DFT results

Compound	Symmetry	System	Functional	Result	measured
Ba2NdSbO6	R-3	-	DFT-PBEsol	largest single-site spin moment (m_max) 2.820 μ_B	-
Li2AgBi	F-43m	-	AM05	heat of formation -0.35 eV per atom	-
Mg6ZnS7	R-3m	-	DFT-HSE06	calculated minimum direct energy gap 3.333 eV	-
CsCl-type RbCl	-	-	DFT-PBEsol	mean atomic volume 29.3 Å³/atom	RbCl (Fm-3m): volume 35.60 Å³/atom (diffraction)
Pb2ZrSnO6	I4mm	-	WC	calculated minimum direct energy gap 2.574 eV	-
Al	-	-	PBE+D3	incompressibility 84 GPa	bulk modulus 75 GPa (293 K)
SnGeO4	Pmn2_1	-	DFT-r2SCAN	calculated minimum direct energy gap 1.671 eV	-
B2 NiAl	-	ε_biax = +1.5% in the (111) plane	DFT-PBE	calculated band gap 0.00 eV	unstrained NiAl (CsCl structure, Pm-3m): band gap 0 eV (metallic, no gap)